DFT results

Sm5NiBi3 [P63/mcm] by the Hubbard-I limit (on PBEsol, with multiplets scaled to measurement) → valence of the f ion in the Hubbard-I limit 3, energy to transfer an electron from the valence band to the f shell (Hubbard-I) 0.7 eV
L12 HfRh3 by DFT (r2SCAN) → elastic shear modulus 126 GPa, E 321 GPa
LaFe3Ge [Cm] by DFT (r2SCAN) → density 7.05 g/cm^3, energy above the lowest-energy combination of other phases 411 meV per atom, cohesive energy of the solid 4.33 eV per atom, electronic density of states at the Fermi level N(E_F) 0.54 per eV per atom
ThB2O5 [P2_1/m] by DFT (r2SCAN) → net magnetization 0.00 Bohr magnetons per atom
Ni2O2F [C2/m] by DFT (r2SCAN) (remark: the magnetic order is undecided) → maximum local magnetic moment 1.55 μB, spontaneous magnetization 0.45 T, magnitude of the spin polarisation P at the Fermi energy 100 %, energy change from FM to the most stable non-FM ordering -22 meV per magnetic atom
AuCN [P6mm] by rev-vdW-DF2 → net magnetization 0.00 Bohr magnetons per atom
EuMgPd2 [Fm-3m] by DFT-PBE → maximum local magnetic moment 6.58 μB, spontaneous magnetization 0.00 T, magnitude of the spin polarisation P at the Fermi energy 0.0 %, energy change from FM to the most stable non-FM ordering -4 meV per magnetic atom
ZnSeO3 [R-3] by r²SCAN+rVV10 → energy above the lowest-energy combination of other phases 45 meV per atom